Computed values

- L12 Fe3Ga [Pm-3m]: r2SCAN mean atomic volume 12.1 A^3/atom [experimental value: volume = 12.67 Å³/atom (diffraction)]
- K2PdBr3F3 [#160]: r2SCAN+rVV10 calculated density 3.66 g/cm3, energy above the lowest-energy combination of other phases 88 meV atom⁻¹, cohesive energy Ec 3.14 eV per atom
- InF [#70]: r2SCAN+rVV10 ΔHf -1.75 eV per atom
- KCrCl3 [Cc]: r2SCAN+U ΔHf -1.72 eV per atom [experimental value: KCrCl3 (phase not stated): formation enthalpy = -203.7 kcal/mol, or -1.767 eV/atom]
- CaB2C2 [#140]: HSE06 ΔHf -0.35 eV per atom
- LiCuThSe3 [#63]: HSE06 mean atomic volume 24.1 A^3/atom
- KBiF6 [#148]: PBE0 mean atomic volume 25.1 A^3/atom [experimental value: KBiF6 (P-4c2): volume = 17.33 Å³/atom (diffraction)]
- MgO2 [Imm2], no spin: r2SCAN+rVV10 calculated density 3.04 g/cm3, cohesive energy Ec 4.24 eV per atom [experimental value: MgO2 (Pa-3): density = 3.3 g/cm³, cohesive energy = 303.6 kcal/mol, or 4.388 eV per atom (single crystal, atomization enthalpy at 298.15 K)]
- La2ZnRhO6 [#14]: r2SCAN (remark: the magnetic order is undecided) max. atomic moment 0.52 Bohr magnetons, magnetisation μ0M 0.09 T, lowest energy among non-FM spin configurations, referenced to FM 1 meV per magnetic atom
- NaBaTa2O6 [Fm-3m]: a learned potential, quasi-harmonic to first order, on a structure that the potential relaxed and DFT didn't direction-averaged linear CTE at 300 K (MLIP) 5.0 ppm/K, MLIP-predicted mean CLTE, 300 K to 1000 K 6.0 ppm/K, thermodynamic Grüneisen parameter at 300 K computed with a machine-learned interatomic potential 1.18, thermal pressure coefficient at 300 K from a machine-learning potential 3.05 MPa/K, αa(300 K) from a machine-learned interatomic potential 5.0 ppm/K, linear thermal expansion coefficient along the b axis at 300 K from a machine-learned potential 5.0 ppm/K
- Na2GeB3 [#166], temperature: 300, doping: 20: scattering in proportion to the density of states in r2SCAN with spin-orbit coupling Seebeck coefficient at 300 K and an electron concentration of 10²⁰ cm⁻³ with a scattering rate proportional to the density of states -98 μV/K, Seebeck coefficient at 300 K and a hole concentration of 10²⁰ cm⁻³ (scattering rate proportional to the DOS) 173 μV/K
- NiAs-type MgS: r2SCAN net magnetization 0.00 μB per atom
- NaScTi2O6 [#146]: HSE06 computed Eg 4.89 eV
- RbMnO2 [#63]: r2SCAN+rVV10 shear modulus of elasticity 17.4 GPa, modulus of elasticity 45.3 GPa
- VMo2S4 [C2/m]: r2SCAN calculated density 5.32 g/cm3, energy above the lowest-energy combination of other phases 21 meV atom⁻¹, cohesive energy Ec 4.95 eV per atom
- Sc2Fe3Ge [P63/mmc]: r2SCAN calculated density 6.11 g/cm3, energy above the lowest-energy combination of other phases 44 meV atom⁻¹, cohesive energy Ec 4.71 eV per atom, density of states at the Fermi level 0.18 per eV per atom
- NbSiS2Br6 [#2]: HSE06 computed Eg 2.60 eV
- P3N5 [#44]: PBE B0 150 GPa [experimental value: bulk modulus = 130.3 GPa (powder, high-pressure XRD)]
- Cu2HfZrSe4 [#156]: r2SCAN ΔHf -0.90 eV per atom
- Pd5SnSi [#123]: r2SCAN mean atomic volume 15.7 A^3/atom
- Ti2VMoC4 [#139]: r2SCAN calculated density 6.14 g/cm3, cohesive energy Ec 6.89 eV per atom, density of states at the Fermi level 0.43 per eV per atom
- RbBe2CN3 [#51]: HSE06 computed direct band gap 2.24 eV
- La4RuBrCl3 [#2]: HSEsol computed direct band gap 0.72 eV, calculated density 5.02 g/cm3, energy above the lowest-energy combination of other phases 68 meV atom⁻¹
- CsNiF4 [#123]: r2SCAN+U max. atomic moment 1.07 Bohr magnetons, magnitude of the spin polarization at the Fermi level 0.0 %
- Cr2TiO8 [C2/m], element: Li: r2SCAN+U V_avg for Li intercalation 3.60 V, Li insertion capacity 93 mAh/g
- Cs2LiAsO4 [#36]: r2SCAN ΔHf -1.94 eV per atom
- Fe3Co4As [#229], transition: Curie: PBE energy of the spin-disordered state relative to the magnetically ordered state 159 meV per spin, proportion of spin magnitude preserved under magnetic disorder 83 %, pressure change on spin disordering -2.2 GPa
- Ba2Fe2O5 [#63]: r2SCAN+U calculated density 5.60 g/cm3
- Na3Co2SbO6 [#12]: r2SCAN mean atomic volume 11.0 A^3/atom
- Pb6Fe2O9 [#139]: r2SCAN+U calculated density 7.65 g/cm3
- TlBaBr3 [#62]: r2SCAN+rVV10 mean atomic volume 35.6 A^3/atom
- S3O4Cl6 [#5]: r2SCAN+D4 computed direct band gap 3.02 eV